Calculated properties

Ca₅Pd₂Sb (space group I4/mcm, #140) | DFT (r2SCAN) | volume: 27.9 Å³/atom
Zr3Al4C6 (space group R-3m) | DFT (r2SCAN) | volume: 12.2 Å³/atom; vs measured: Zr3Al4C6 (R3m): volume 11.97 Å³/atom (diffraction)
KDyO₂ (space group R3̄m, #166) | DFT (r2SCAN) | volume: 16.0 Å³/atom
Y₄AgSe₃ (space group Cmmm, #65) | r2SCAN+rVV10 | volume: 24.3 Å³/atom
SnPO3F (space group P21/c) | r2SCAN+rVV10 | volume: 14.5 Å³/atom; vs measured: volume 14.88 Å³/atom (diffraction)
Y4Ni3Bi8 (space group P-42m) | r2SCAN+rVV10 | volume: 25.1 Å³/atom
HgCdSe₂ (space group P4̄2₁m, #113) | r2SCAN+rVV10 | volume: 27.9 Å³/atom
Li₂CdTiO₄ (space group P4₁22, #91) | DFT (r2SCAN) | volume: 10.0 Å³/atom
Bi4Te5S (space group Cm) | HSE06+D3 | volume: 31.2 Å³/atom
YCBr (space group C2/m, #12) | rev-vdW-DF2 | volume: 21.4 Å³/atom
CeCu₄Al₂ (space group I4/mmm, #139) | DFT (r2SCAN) | volume: 15.2 Å³/atom
Ti3GeO8 (space group Cmmm) | r2SCAN+rVV10 | volume: 10.1 Å³/atom
Ca₄PdCu₃ (space group Pm, #6) | DFT (r2SCAN) | volume: 23.5 Å³/atom
cadmium tetraphosphide (space group P2₁/c, #14) | r2SCAN+rVV10 | volume: 20.4 Å³/atom; vs measured: volume 20.67 Å³/atom (diffraction)
La2IrGe2 (space group C2/m) | DFT (r2SCAN) | volume: 23.8 Å³/atom
RhSe₂Cl₇ (space group P2₁/c, #14) | r2SCAN+rVV10 | volume: 26.1 Å³/atom